Simulation summary

hexagonal CaCdAsBr(11-20) slab (P-6m2, No. 187), 9.6 Å thick film by PBE+D3(BJ) => surface energy 0.19 J/m²
ilmenite MgTiO3(0001) slab, 9.2 Å thick film by r2SCAN+rVV10 => surface energy 1.40 J/m²
zinc-blende GaAs (F-43m) by GFN1-xTB (tight binding) => shear modulus (Hill average) 26.15 GPa, Young's modulus (Hill average) 67.92 GPa, elastic constant C11 82.70 GPa, elastic constant C12 43.02 GPa, elastic constant C44 31.46 GPa, Poisson's ratio (Hill average) 0.299; vs expt.: shear modulus 47 GPa (polycrystal, 298 K), Young's modulus 119 GPa (single crystal), C11 121.1 GPa, C12 53.2 GPa (zincblende, single crystal, pure), C44 59.8 GPa (300 K), Poisson's ratio 0.29 (sphalerite)
hexagonal LiCo2 (P63/mmc, No. 194), neutral antisite lithium on the cobalt sublattice (site 1 of 2), 36-atom simulation cell by DFT (PBEsol) => mean outward shift of the defect site's first shell of neighbours 0.051 Å, largest shift of a host atom 0.068 Å
HfO2 (P42/nmc), neutral Hf vacancy, under +1% of biaxial strain in the (001) plane, 24-atom cell by DFT (PBE) (remark: doubtful) => largest spin moment on one atom 0.629 μB
2H epsilon-GaSe, two-dimensional crystal, number of layers: 3 by HSE06@PBE => electron affinity 3.72 eV; vs expt.: GaSe (phase not stated): electron affinity 3.35 eV
cubic BP by PET-OMAD-S+D3(BJ) (machine-learned potential) => volume 11.3 Å³ per atom; vs expt.: volume 11.68 Å³/atom (diffraction)
Pt3Au2Ag (Amm2), (010) surface, 4.2 Å film by DFT (PBEsol) => mean distance to the nearest neighbour 2.648 Å, distance between the film's outermost nuclei 2.808 Å, shortest distance between two atoms 2.486 Å
Ta2NbGe3Si3 (C2), (001) surface, 13.4 Å film by MACE-MPA-0 (machine-learned potential) => surface energy 1.58 J/m²
monoclinic Hg3ZnSe2Te2 (Cm, No. 8) by DFT (PBEsol) => formation energy -0.24 eV per atom
Ca2SnO4 (Pbam), (100) surface, 8.6 Å film by HSE06@PBE => calculated smallest direct gap 3.308 eV; vs expt.: bulk Ca2SnO4 (Pbam): band gap 5.05 eV
monoclinic Ge2Si3(001) slab (C2/m, No. 12), slab thickness 10.6 Å, H-passivated by PBE0@PBE => calculated smallest direct gap 2.608 eV
ε-TaN (P-62m, No. 189) by optB88-vdW => density of states within about 0.2 eV of the Fermi level 0.095 states/eV per atom
ilmenite TiFeO3 (R-3), (0001) surface, 9.2 Å film by PET-OMat-S (machine-learned potential) => surface energy 0.65 J/m²
monoclinic Fe2CoNi(010) slab (Cm, No. 8), 3.8 Å thick film by EAM (force field) => surface energy 1.95 J/m²
orthorhombic Ba4SrCdO6 (Pmmm, No. 47) by DFT (PBEsol) (remark: doubtful) => hole mass (harmonic mean over directions) 0.948 m_e